DFT results

Compound & Symmetry & System & Theory & Remark & Result & measured \\
\hline
Ir(111) slab with a p(2×2) array of O adatoms in threefold fcc positions (¼ monolayer) & - & C atom (bonded to 2 F and C, and to O of the surface) of intact adsorbed hexafluorobutadiene, coverage 0.98 × 10¹⁴ cm⁻² & r²SCAN ΔSCF on r²SCAN+rVV10 geometries & not checked against measurements; at best metastable, as a reacted form is lower; a bond of the surface opens & C 1s XPS chemical shift vs. C bonded to 2 F and C in C4F6 vapor with the adsorbate-free substrate's work function added -1.01 eV; initial-state component of the C 1s binding-energy shift with respect to C bonded to 2 F and another C in the free C4F6 molecule (vacuum-referenced by adding the adsorbate-free surface's work function) 1.00 eV; core-hole relaxation part of the work-function-corrected ΔEB(C 1s) w.r.t. C attached to 2 F and C in gas-phase C4F6 (adsorbate-free surface's φ added) -2.01 eV & - \\
surface-bound SiH2N(C(CH3)(NCH(CH3)2))(CH(CH3)2) on the Co(0001) slab & - & - & rev-vdW-DF2 & this method missed its lab check & formation energy (gas-phase reference states: CH4, NH3, SiH4, H2) 4.12 eV & - \\
gas-phase reaction SiEtF3 → SiF3 + Et & - & - & ωB97M(2)//PBE0-D3(BJ) & - & reaction enthalpy for bond cleavage at 298 K 411.9 kJ mol⁻¹ & - \\
dissociation of adsorbed CO into adsorbed C and O atoms on Ru(0001) with 9.8 preadsorbed CO per nm² & - & in-plane cell area 1.02 nm² & harmonic transition-state theory on rev-vdW-DF2 & this method missed its lab check on clean surfaces' barriers & decadic logarithm of the forward rate coefficient in s⁻¹ at 200 °C -13.3; decadic logarithm of the forward rate coefficient in s⁻¹ at 300 °C -8.8; decadic logarithm of the forward rate coefficient in s⁻¹ at 400 °C -5.6; base-10 logarithm of the per-site reverse rate constant in s⁻¹ at 300 °C and unit coverages -3.4; log10 of the reactive sticking probability at 300 °C, assuming no blocking by the layer -10.1 & - \\
Cl–Si(100)(2×1) with one Si–Cl bond per dimer atom & - & Ga atom (in C4H10Ga; bonded to 2 C, and to Cl of the surface) of reacted GaEt3 (split into C4H10ClGa (with Cl from the slab, with no bond to the surface) and C2H5 (on Si)), coverage 0.85 × 10¹⁴ cm⁻² & PBEsol ΔSCF on r²SCAN+rVV10 geometries & its lab check passed, but had no case like this; its calibration, in a metal, may not carry over; other products may be lower & Ga 2p3/2 binding energy (referenced to the vacuum level of the adsorbate-free surface, calibrated to one measured line) 1122.44 eV & - \\
the gas-phase reaction SiBr2 → SiBr + Br & - & - & ωB97M-V//PBE0-D3(BJ) & - & reaction enthalpy for bond cleavage at 298 K 359.3 kJ mol⁻¹; reaction Gibbs free energy at 298 K and 1 bar 324 kJ mol⁻¹; reaction Gibbs free energy at 500 K and 1 bar 300 kJ mol⁻¹; reaction Gibbs free energy at 700 K and 1 bar 275 kJ mol⁻¹ & - \\
bare C54-TiSi2(001) & - & Cl atom (bonded to Si) of intact adsorbed SiHCl3, coverage 0.64 per nm² & r²SCAN ΔSCF on r²SCAN+rVV10 geometries & not checked against measurements; the thin slab distorts; the surface is metastable, as it has a lower form; at best metastable, as a reacted form is lower; a charge-transfer final state, so the main line may lie higher & BE(Cl 2p3/2) + Φ(adsorbate-free surface) − BE(Cl 2p3/2, Cl bonded to Si in SiHCl3 gas) -1.63 eV; final-state contribution to the Cl 2p3/2 core-level shift relative to Cl bonded to Si in gas-phase SiHCl3, with the work function of the adsorbate-free surface added -2.15 eV & - \\
gaseous Ge(OH)3 & - & - & ωB97M-V//PBE0-D3(BJ) & - & electronic ground-state spin multiplicity 2 & - \\
the gas-phase dissociation Hf(MeCp)2Me⁺ → Hf(MeCp)Me + MeCp⁺ & - & - & ωB97M-V//ωB97X-D3(BJ) & not checked against measurements; spin-contaminated; a ground state's spin is unsure & dissociation energy D_0 7.28 eV & - \\
the reaction RuCl2(CO)2* → RuCl2(CO)* + CO* on Al-terminated RuAl(100) & - & - & rev-vdW-DF2 & this method missed its lab check & activation energy from the adsorbed reactant 1.37 eV & - \\
m-HfO2 & - & nitrogen–nitrogen complex (N_{O}–N_{O}), charge +3, spin 1/2, on the O site with 3 Hf at a mean 2.08 Å and the O site with 3 Hf at a mean 2.08 Å, about C1 symmetry, nucleus: O with 4 Hf at 2.09 to 2.35 Å, 2.71 Å from the atom with the most spin & HSE & - & principal component of A(¹⁷O) with the smallest absolute value -2.43 MHz; ¹⁷O A-tensor eigenvalue of intermediate magnitude -2.44 MHz; ¹⁷O principal hyperfine coupling constant (largest in magnitude) -7.08 MHz; core-polarisation term of the isotropic ¹⁷O HFCC 1.00 MHz & - \\
low quartz (SiO2) & - & vacancy–hydrogen complex (V_{O}–H_{i}), charge +1, C1 symmetry, local vibrational mode: the 2nd highest of 2 found about its light atoms, a bend or wag of H across its bond to Si, in a phonon gap & r²SCAN & its lab check passed, but had no case like this; further local modes may be missing; may lie within the host's longitudinal optical band & isotopic shift Δν in the harmonic approximation (³⁰Si relative to ²⁸Si at a site 1.47 Å from the H of the defect) -6.1 cm⁻¹ & - \\
TS3 of the aqueous Si(NH2)F2-N(SiH3)2 + H3PO4 reaction (Si–N cleavage, cluster model of SiN_x) & - & 3 further explicit waters, etchant at 1 mol/L, associative path; at this point: Si-O forms & B3LYP-D4/C-PCM & - & Si-N bond distance (bond to the leaving group) 1.733 Å; imaginary frequency (absolute value) 78 cm⁻¹; interatomic distance r(Si-O) for the developing bond 2.816 Å; forming bond–leaving group bond angle 175 deg & - \\
amorphous indium gallium zinc oxide with an atomic ratio of In:Ga:Zn = 3:2:1 & - & O atom (bonded to 2 In and 2 Ga; 3.50 Å from the defect) at an O vacancy holding two H (charge +2; as one H on metal and a hydroxyl; the missing O was bonded to 2 In, 1 Ga and 1 Zn; nearest metals Ga at 1.9 Å, Zn at 2.4 Å, In at 2.7 Å, In at 3.0 Å and In at 3.7 Å) & r²SCAN & not checked against measurements; a learned potential made the glass; without the cell's charged background, about 0.2 eV higher per unit of positive charge; with the core hole its sign may differ & O 1s BE shift (initial state only) vs. mean O BE of the defect-free film 0.70 eV; O 1s binding energy shift in the initial-state approximation, relative to the same atom without the defect 0.24 eV & - \\
amorphous Si3N4 with 4.3 NH2 and 4.3 NH per nm² & - & surface N atom (bonded to 2 H and Si, and to W of the adsorbate; level with the adsorbate-free surface's top heavy atom) beside intact adsorbed WF6, coverage 0.86 per nm² & PBEsol ΔSCF on r²SCAN+rVV10 geometries & its lab check passed, but had no case like this; one small patch, and a learned potential made the glass; the surface is metastable, as it has a lower form; partly dissociated, with a bond stretched by over 18% & N 1s binding energy (referenced to the vacuum level of the adsorbate-free surface, calibrated to one measured line) 403.55 eV; N 1s binding energy shift relative to the substrate peak 2.38 eV & - \\
amorphous In-Ga-Zn oxide (In:Ga:Zn = 1:1:2) & - & O atom (of a hydroxyl; neighbours Zn at 2.13 Å (which has 4 O), In at 2.17 Å (5 O), In at 2.39 Å (5 O); H at 1.018 Å; 1.02 Å from the defect) at interstitial H (charge +1; as a hydroxyl; nearest metals In at 2.5 Å, Zn at 2.5 Å, In at 2.7 Å, In at 2.7 Å and Zn at 2.7 Å), 1 eV broadening, energy scale calibrated to ZnO's measured peak & r²SCAN with half a core hole & such values missed their lab check; a learned potential made the glass & O K-edge absorption onset at a cross section of 0.25 Mb 533.04 eV; spectral centroid Ec of the oxygen K-edge absorption in the range 528 to 548 eV 539.63 eV; O K-edge XAS peak position (1st of 3 peaks) 534.6 eV; photon energy of O K-edge absorption peak 2 of 3 540.6 eV; energy of the 3rd of 3 peaks in the O K-edge XAS spectrum 545.6 eV & - \\
amorphous Al2O3/amorphous InGaZnO4 heterostructure & - & O atom (bonded to 1 C at 1.39 Å, 1 Al at 1.99 Å and 1 Ga at 2.18 Å; bonded to the added C; 0.2 Å into the amorphous InGaZnO4 from the interface) at C on O's site with added H (charge +3; 0.3 Å into the amorphous InGaZnO4 from the interface) in a stack & PBEsol ΔSCF on HSE06 geometries & atoms' shifts narrowly missed their lab check; one small model of the interface; includes a wider rearrangement of the stack; atoms move off their sites; a lower structure may be missing & core-level shift (CLS) of O 1s from its mean binding energy inside the pristine (defect-free) amorphous InGaZnO4 1.37 eV; O 1s binding energy shift due to initial-state effects, relative to the line averaged over the interior of the amorphous InGaZnO4 before the defect is introduced 0.61 eV; core-hole relaxation contribution to the O 1s chemical shift vs. the defect-free a-InGaZnO4 interior average 0.76 eV & - \\
Ta2N & P-31m, No. 162 & - & r²SCAN+rVV10//rev-vdW-DF2 & not checked against measurements & ΔHf -1.1 eV atom⁻¹ & formation enthalpy -270.7 kJ/mol (298.15 K, combustion bomb calorimetry) \\
reaction Rh(CH2CHCHCH2)(Cp)* → Rh(cyclo[CCHCHCHCH])(CH2CHCHCH2)* + H* on Rh(111) & - & - & rev-vdW-DF2 & - & r(C···H) of the scissile bond in the transition structure 1.60 Å; ν_imag of the transition state (magnitude, slab frozen) 780 cm⁻¹; Bader charge on the adsorbate in the transition state (net) -0.07 e; ZPE difference between transition state and initial state -0.15 eV & - \\
one helium atom on free-standing single-layer hexagonal BN containing a single nitrogen vacancy & - & the relaxed defect's two sides differ, and one is called the upper & HSE06-D3(BJ) on r²SCAN+rVV10 geometries & r2SCAN+rVV10 missed its lab check on the few such cases measured & adsorption energy (in its physisorption well on the upper side, negative if bound) -0.023 eV & - \\
gas-phase DI process e⁻ + CF3OCF=CF2 → 2e⁻ + CF3OCCF2⁺ + F & - & parent molecule: perfluoro(methyl vinyl ether) & ωB97M-V//ωB97X-D3(BJ) & - & thermochemical reaction threshold ΔE(0 K) 14.14 eV & - \\
the gas-phase dissociation La(CF3)2 → La(CF3) + CF3 & - & - & PBE0-D3(BJ)//ωB97X-D3(BJ) & not checked against measurements; the neutral has a lower form & dissociation energy at 0 K 3.14 eV & - \\
gas-phase dissociative electron attachment e⁻ + InMe2(SH) → InMe2⁻ + SH & - & - & ωB97M-V//ωB97X-D3(BJ) & not checked against measurements & thermochemical reaction threshold ΔE(0 K) 2.20 eV & - \\
polar Pca2₁ HfO2 containing Ba on 3.12% of cation sites together with compensating O-site vacancies on 1.56% of O sites & - & (111) film, +3% biaxial strain, one Hf31BaO63 SQS & r²SCAN+rVV10 & - & ECN(Ba) 7.0; mean bond length of barium atoms 2.613 Å; ECN(Hf) 6.4; mean bond length of hafnium atoms 2.135 Å; ECN(O) 3.2; mean bond length of oxygen atoms 2.137 Å & - \\
an antiparallel bilayer of PtSe2 in AbC AcB stacking & - & sites lettered from the bottom, anions in capitals & r²SCAN+rVV10 & not checked against measurements & electrostatic potential step Δφ across the slab (vacuum above minus below) 80.6 mV; change in average atomic-site electrostatic potential from the bottom layer to the top layer 71.4 mV; 2D electron density lost by the bottom layer to the top layer -2.80 ×10¹² cm⁻² & - \\
dissociation of adsorbed C2H4 into 2 adsorbed CH2 on the Al/Ni-terminated NiAl(110) surface & - & - & harmonic transition-state theory on optB88-vdW//rev-vdW-DF2 & the same calculation in rev-vdW-DF2 missed its lab check on barriers & decadic logarithm of the forward rate coefficient in s⁻¹ at 200 °C -0.6; decadic logarithm of the forward rate coefficient in s⁻¹ at 300 °C 1.7; decadic logarithm of the forward rate coefficient in s⁻¹ at 400 °C 3.3; base-10 logarithm of the per-site reverse rate constant in s⁻¹ at 300 °C and unit coverages 10.2; log10 of the reaction probability per gas-surface collision at 300 °C -10.9 & - \\
wurtzite Al0.75Sc0.25N with Si on 6.25% of the cation sites and compensating vacancies on 2.08% of the cation sites & - & (0001) film at +3% biaxial strain, one quasi-random Al32Sc12Si3N48 cell & LDA & the same calculation in r2SCAN+rVV10 missed its lab check & optical dielectric constant normal to the c-axis 5.24; ε∞,∥ 5.56 & - \\
wurtzite ZnO & P63mc & Pd on Zn's site, net spin 3 μB at charge +1 and 2 μB at charge 0 & DD-r²SCAN & such values missed their lab check & reorganisation energy λ for q = +1, starting at the q = 0 equilibrium geometry 0.79 eV; Huang–Rhys factor in charge state +1, starting from the geometry of charge state 0 25; energy of the effective phonon mode at charge +1, 1D configuration coordinate for the +1/0 transition 26 meV; reorganisation energy λ for q = 0, starting at the q = +1 equilibrium geometry 0.86 eV; Huang–Rhys factor in charge state 0, starting from the geometry of charge state +1 27; energy of the effective phonon mode at charge 0, 1D configuration coordinate for the +1/0 transition 27 meV & - \\
the gas-phase reaction SnH3(NHtBu) → SnH3 + NHtBu & - & - & CCSD(T)//PBE0-D3(BJ) & not checked against measurements & reaction enthalpy for bond cleavage at 298 K 287.6 kJ mol⁻¹ & - \\
SiH2I(ads) → SiHI(ads) + H(ads) on NiSi(111) with mixed Ni/Si termination & - & - & optB88-vdW//rev-vdW-DF2 & not checked against measurements & energy change of the surface reaction, each species adsorbed on its own -0.49 eV & - \\
InGaZnO4 in a low-density amorphous state at 5.53 g/cm³ & - & O atom (of a hydroxyl; neighbours In at 2.19 Å (which has 6 O), In at 2.20 Å (6 O); H at 0.965 Å; 0.97 Å from the defect) at interstitial H (charge +1; as a hydroxyl; nearest metals In at 2.7 Å, In at 2.7 Å, Ga at 2.9 Å, In at 3.6 Å and Ga at 4.0 Å), 1 eV smearing, energy calibration from the experimental ZnO peak position & r²SCAN with half a core hole & not checked against measurements; a learned potential made the glass & maximum cross-section σ_max of the 1st of 3 O K-edge absorption peaks 0.96 Mb; O K-edge XANES peak height (absolute cross section, 2nd of 3 peaks) 0.87 Mb; oxygen K-edge X-ray absorption cross section at peak 3 of 3 0.54 Mb & - \\
gas-phase reaction NbCp(CO)4 → Nb(CO)4 + Cp & - & - & r²SCAN+rVV10//PBE0-D3(BJ) & not checked against measurements & ΔHr(T = 298 K) 445.3 kJ mol⁻¹ & - \\